Computed values

At the HSE06 level, K2Ba7(O2)8 in P-1 shows a V/N of 18.2 Å³ per atom.
According to r2SCAN, α-Ga4GeO8 has a V/N of 10.8 Å³ per atom. In the lab, Ga4GeO8 (C2/m) shows a volume of 10.84 Å³/atom (diffraction).
According to r²SCAN+rVV10, Rb2Li2Mg3H3F7 in Immm has a V/N of 11.7 Å³ per atom.
According to HSE06, Mg2In4Ge2AsP7 in Cm has a V/N of 24.1 Å³ per atom.
At the r2SCAN level, Hf3O2 in R-3c shows a V/N of 13.9 Å³ per atom.
At the r2SCAN level, CsPbSb in C2/m shows a V/N of 43.3 Å³ per atom.
At the r2SCAN level, RaBaSi in Pnma shows a V/N of 40.4 Å³ per atom.
At the r2SCAN level, Ca4YO5 in I4/m shows a V/N of 13.7 Å³ per atom.